First-principles data

Formula & Space group & Case & Theory & Remark & Formation energy [eV per atom] & expt. \\
\hline
O8ScTa2Y & P2, No. 3 & - & DFT (PBE) & doubtful: it includes the strain energy of another functional's geometry & -3.2 & - \\
1T'-TaTe2 & C2/m & sheet, 1 layer & PET-MAD-S 1.6 (machine-learned potential) & doubtful: it includes the strain energy of another functional's geometry & -0.4 & - \\
beta-quartz beryllium fluoride & - & - & DFT (PBEsol) & - & -3.3 & BeF2 (phase not stated): formation enthalpy -1000 kJ/mol, or -3.5 eV/atom (298 K) \\
CrB-type nickel monoboride & - & - & DFT (PBEsol) & - & -0.3 & formation enthalpy -46 kJ/mol (quoted from thermochemical reference data) \\